1. monoclinic O8PbSiSn2 (space group C2/m): r2SCAN mean distance between the lead site and the 6 closest atoms 2.156 Å
2. tetragonal Ag2Ca4CoCuN2 (space group I4/mmm): HSE06 ΔE_f -0.41 eV/atom
3. LaNbO4 (space group C2/m): HSE06 calculated E_g^dir 5.138 eV [lab value: LaNbO4 (monoclinic fergusonite, C2/c): band gap 4.35 eV (powder, UV-vis diffuse reflectance)]
4. monoclinic AsGa3In3P3Sb2 (space group Cm): HSE06 harmonic average of the effective mass of holes over crystal directions 0.160 m_e, E_mix (ref. In3Ga3Sb2P4 and In3Ga3Sb2As4, both Cm) 1.020 meV per atom
5. Cu3Sn2Pb (space group R32), on the lattice of Ir3Sn2Pb: PBEsol frequency of the lowest Γ-point optical mode (negative values denote imaginary frequencies) 45.42 cm^-1
6. rhombohedral AlB3NSb3 (space group R3m): PBEsol frequency of the lowest Γ-point optical mode (negative values denote imaginary frequencies) -366.4 cm^-1
7. tetragonal GaMnSi (space group I4/mmm), +2% biaxial strain in the (001) plane: r2SCAN (remark: without LO-TO splitting) top zone-centre optical mode 472 cm^-1
8. MgY3N (space group Pm-3m), +3% biaxial strain in the (001) plane: HSE06 (remark: doubtful: the average over energy may be far from the value at the Fermi level itself, and can even change the other way) D(E) averaged from about 0.2 eV below to about 0.2 eV above E_F 0.494 states/eV per atom
9. tetragonal AlGeV (space group P4/nmm): LDA volume 14.8 Å^3/atom
10. Mg4MnSe2Te3 (space group Imm2): HSE06 (remark: not the ground state) volume 30.4 Å^3/atom
11. cubic cesium cadmium chloride: PBEsol K_0 36 GPa
12. tetragonal AuPt (space group P4/mmm), 1 + 1 superlattice: r2SCAN ab-plane electron-phonon resistivity at 300 K 5.236 μΩ-cm, c-axis electron-phonon resistivity at 300 K 5.424 μΩ-cm, e-ph coupling constant 0.259, mean free path of electrons at 300 K 18.69 nm [lab value: Au0.5Pt0.5 (alloy): resistivity 43.5 μΩ cm (quenched single-phase solid solution, approximate maximum near 50% Au)]
13. tetragonal AgF8Sr2Y (space group I4/mmm): r²SCAN+D3(BJ)-ATM calculated VBM–CBM gap 3.84 eV
14. SnAu2InSb2 (space group P-4m2): r²SCAN-L ΔE_f 0.01 eV/atom
15. trigonal Cl6InK2Li (space group P-3m1): PBEsol static dielectric constant 15.8
16. tetragonal O6PbSnTi2 (space group I4mm): LDA (remark: doubtful: it relaxed to a cell whose proportions differ from the given one's by over 8%) electron effective mass 0.81 m_e
17. monoclinic PSbSiZn (space group Cc): r2SCAN minimum distance from Si to its nearest neighbors 2.280 Å, longest center-to-vertex distance in the Si coordination polyhedron 2.575 Å
18. Ti2Sn (space group I4/mmm), +1.2% shear strain between [001] and [100]: PBEsol (remark: without LO-TO splitting) top zone-centre optical mode 265 cm^-1
19. tetragonal GaInSb2 (space group P-4m2): PBEsol (remark: without LO-TO splitting) top zone-centre optical mode 209 cm^-1
20. tetragonal As2Ga4PSb (space group P-4m2): r2SCAN a-axis lattice constant 4.055 Å, c lattice constant 11.44 Å, ρ_calc 5.134 g cm⁻³, average nearest-neighbor distance 2.460 Å
21. tetragonal Cu3MoTi4 (space group P4mm): revTPSS ΔE_f 0.02 eV/atom
22. orthorhombic SiO2 (silica) (space group Ibam), -3.6% uniaxial strain along [100], other dimensions held: Tersoff (force field) energy difference ΔE with respect to the unstrained lattice 4.387 meV per atom, tension-positive uniaxial stress -2.701 GPa
23. InAl4P3As2 (space group R3m): r²SCAN+D3(BJ) calculated E_g^dir 2.292 eV
24. cubic BaF6NaRb2 (space group Fm-3m): r2SCAN volume 20.2 Å^3/atom